| Crystal | Space group | System | Functional | Remark | Result | observed |
|---|---|---|---|---|---|---|
| Al1 B1 Sb1 Ti6 | P-6 | - | PET-OMat-S (machine-learned potential) | - | single-crystal elastic constant C44 91.24 GPa | - |
| Co1 Pt1 Si1 | F-43m | - | PBE | - | single-crystal elastic constant C44 55.73 GPa; Poisson's ratio (Hill) 0.338; polycrystalline longitudinal elastic wave velocity vl 5.154 km/s; isotropic aggregate VS 2.550 km/s; elastic Debye temperature θD 354.1 K | - |
| Ag2 Co1 Cu1 | P4/mmm | - | SevenNet-l3i5 (machine-learned potential) | - | single-crystal elastic constant C44 60.48 GPa | - |
| Hf1 Nb1 O6 Sr2 | P4/mmm | - | MACE-MPA-0 (machine-learned potential) | - | single-crystal elastic constant C44 63.30 GPa | - |
| C1 Si1 Ti2 | R-3m | - | PET-OMat-S (machine-learned potential) | - | single-crystal elastic constant C44 71.05 GPa; Poisson's ratio (Hill) 0.279; polycrystalline longitudinal elastic wave velocity vl 7.879 km/s; isotropic aggregate VS 4.362 km/s; elastic Debye temperature θD 613.7 K | - |
| Ba3ZnP2O | P4/mmm | - | SevenNet-l3i5 (machine-learned potential) | - | single-crystal elastic constant C44 7.59 GPa; Poisson's ratio (Hill) 0.340; polycrystalline longitudinal elastic wave velocity vl 3.653 km/s; isotropic aggregate VS 1.801 km/s; elastic Debye temperature θD 191.1 K | - |
| Sn3Si | P-4m2 | - | PBEsol | - | single-crystal elastic constant C44 33.07 GPa; Poisson's ratio (Hill) 0.272; empirical Vickers hardness estimate 4.053 GPa; polycrystalline longitudinal elastic wave velocity vl 4.060 km/s; isotropic aggregate VS 2.273 km/s; elastic Debye temperature θD 240.6 K | - |
| Ga2 N1 P1 | P-4m2 | - | PBE | - | single-crystal elastic constant C44 81.60 GPa | - |
| Al2 Bi1 O6 Sc1 | P4/mmm | - | MACE-MPA-0 (machine-learned potential) | - | single-crystal elastic constant C44 108.4 GPa; Poisson's ratio (Hill) 0.272; polycrystalline longitudinal elastic wave velocity vl 7.177 km/s; isotropic aggregate VS 4.013 km/s; elastic Debye temperature θD 610.0 K | - |
| Cu1 O2 Zn1 | P-4m2 | - | SevenNet-l3i5 (machine-learned potential) | - | single-crystal elastic constant C44 32.00 GPa; Poisson's ratio (Hill) 0.430; polycrystalline longitudinal elastic wave velocity vl 5.234 km/s; isotropic aggregate VS 1.828 km/s; elastic Debye temperature θD 269.4 K | - |
| rhombohedral GeSe | R3m | - | PET-MAD-S 1.6 (machine-learned potential) | - | single-crystal elastic constant C44 34.90 GPa; Poisson's ratio (Hill) 0.217; polycrystalline longitudinal elastic wave velocity vl 3.354 km/s; isotropic aggregate VS 2.017 km/s; elastic Debye temperature θD 231.7 K | - |
| Mg2SSe | P3m1 | - | PET-MAD-S 1.6 (machine-learned potential) | - | single-crystal elastic constant C44 15.65 GPa | - |
| As3 Ga1 In2 | P3m1 | - | LDA | - | single-crystal elastic constant C44 28.08 GPa; Poisson's ratio (Hill) 0.284; empirical Vickers hardness estimate 4.769 GPa; polycrystalline longitudinal elastic wave velocity vl 4.316 km/s; isotropic aggregate VS 2.372 km/s; elastic Debye temperature θD 266.2 K | - |
| ordered PbS0.4Se0.4Te0.2 | R-3m | - | PET-OMat-S (machine-learned potential) | - | single-crystal elastic constant C44 36.77 GPa | - |
| wurtzite CdS | P63mc | - | r2SCAN+SOC | - | single-crystal elastic constant C44 14.84 GPa; Poisson's ratio (Hill) 0.372; polycrystalline longitudinal elastic wave velocity vl 4.193 km/s; isotropic aggregate VS 1.894 km/s; elastic Debye temperature θD 216.4 K | C44 = 14.9 GPa, Poisson's ratio = 0.364 (isotropic average of measured elastic constants), longitudinal speed of sound = 4.5 km/s (300 K), transverse speed of sound = 1.8 km/s (300 K), Debye temperature = 219 K |
| C1 In2 S1 | R3m | - | SevenNet-0 (machine-learned potential) | - | single-crystal elastic constant C44 19.28 GPa; Poisson's ratio (Hill) 0.330; polycrystalline longitudinal elastic wave velocity vl 4.526 km/s; isotropic aggregate VS 2.278 km/s; elastic Debye temperature θD 276.0 K | - |
| Al1 Ga2 N6 Sc3 | P3m1 | - | PET-MAD-S 1.6 (machine-learned potential) | - | single-crystal elastic constant C44 58.47 GPa; Poisson's ratio (Hill) 0.324; polycrystalline longitudinal elastic wave velocity vl 7.682 km/s; isotropic aggregate VS 3.923 km/s; elastic Debye temperature θD 560.9 K | - |
| ordered Y3Sc0.5Al0.5N4 | R-3m | - | PET-OMAD-S (machine-learned potential) | - | single-crystal elastic constant C44 117.8 GPa; Poisson's ratio (Hill) 0.241; polycrystalline longitudinal elastic wave velocity vl 7.502 km/s; isotropic aggregate VS 4.382 km/s; elastic Debye temperature θD 613.3 K | - |
| Ga3 P2 Sb1 | P3m1 | - | PET-OMAD-S (machine-learned potential) | - | single-crystal elastic constant C44 32.84 GPa; Poisson's ratio (Hill) 0.272; empirical Vickers hardness estimate 5.367 GPa; polycrystalline longitudinal elastic wave velocity vl 4.861 km/s; isotropic aggregate VS 2.722 km/s; elastic Debye temperature θD 318.7 K | - |
| Fe | Fm-3m | - | PBEsol | doubtful | single-crystal elastic constant C44 274.4 GPa; Poisson's ratio (Hill) 0.245; polycrystalline longitudinal elastic wave velocity vl 7.820 km/s; isotropic aggregate VS 4.544 km/s; elastic Debye temperature θD 699.9 K | Fe (Im-3m): longitudinal speed of sound = 5.85 km/s (293 K, isotropic solid), transverse speed of sound = 3225 m/s (polycrystal, soft iron), Debye temperature = 467 K (bulk Fe, approximate value); Fe (α): Poisson's ratio = 0.29 (298 K, isotropic solid) |
| Li2TaNbS6 | R3 | - | SevenNet-0 (machine-learned potential) | - | single-crystal elastic constant C44 3.00 GPa; Poisson's ratio (Hill) 0.256 | - |
| Cu2 S4 Zn1 Zr1 | I-4 | - | PET-OMat-S (machine-learned potential) | - | single-crystal elastic constant C44 26.48 GPa | - |
| ordered Ta0.5Nb0.5W2.5Mo0.5 | R3m | - | SevenNet-l3i5 (machine-learned potential) | - | single-crystal elastic constant C44 68.96 GPa; Poisson's ratio (Hill) 0.381; polycrystalline longitudinal elastic wave velocity vl 4.750 km/s; isotropic aggregate VS 2.087 km/s; elastic Debye temperature θD 275.4 K | - |
| Cd1 N2 Si1 | P3m1 | - | SevenNet-l3i5 (machine-learned potential) | - | single-crystal elastic constant C44 44.28 GPa; Poisson's ratio (Hill) 0.322; polycrystalline longitudinal elastic wave velocity vl 6.121 km/s; isotropic aggregate VS 3.135 km/s; elastic Debye temperature θD 452.5 K | - |
| Li4Tl3GaSe8 | R3m | - | PET-OMAD-S (machine-learned potential) | - | single-crystal elastic constant C44 7.62 GPa | - |
| Hg2SSe | R-3m | on the lattice of Pb2SSe | PBE | - | single-crystal elastic constant C44 -1.81 GPa | - |
| Mo1 S8 Sn3 | R-3m | - | MACE-MPA-0 (machine-learned potential) | - | single-crystal elastic constant C44 17.22 GPa | - |
| NaAgTaNbO6 | R3 | - | MACE-MPA-0 (machine-learned potential) | - | single-crystal elastic constant C44 16.58 GPa; Poisson's ratio (Hill) 0.334; polycrystalline longitudinal elastic wave velocity vl 4.387 km/s; isotropic aggregate VS 2.191 km/s; elastic Debye temperature θD 305.0 K | - |
| Al1 Ga2 P3 | P3m1 | - | MACE-MPA-0 (machine-learned potential) | - | single-crystal elastic constant C44 36.86 GPa; Poisson's ratio (Hill) 0.289; empirical Vickers hardness estimate 6.311 GPa; polycrystalline longitudinal elastic wave velocity vl 6.391 km/s; isotropic aggregate VS 3.484 km/s; elastic Debye temperature θD 420.4 K | - |
| Ga1 N3 Sc2 | I4/mmm | - | SevenNet-l3i5 (machine-learned potential) | - | single-crystal elastic constant C44 134.8 GPa; Poisson's ratio (Hill) 0.250; polycrystalline longitudinal elastic wave velocity vl 8.435 km/s; isotropic aggregate VS 4.871 km/s; elastic Debye temperature θD 722.5 K | - |
| Bi1 Li2 S6 Sb1 | R-3 | - | PET-OMat-S (machine-learned potential) | - | single-crystal elastic constant C44 10.20 GPa | - |
| In3GaAlN5 | R3m | - | MACE-MPA-0+D3(BJ) (machine-learned potential) | - | single-crystal elastic constant C44 43.29 GPa; Poisson's ratio (Hill) 0.319; empirical Vickers hardness estimate 7.917 GPa; polycrystalline longitudinal elastic wave velocity vl 5.639 km/s; isotropic aggregate VS 2.908 km/s; elastic Debye temperature θD 405.2 K | - |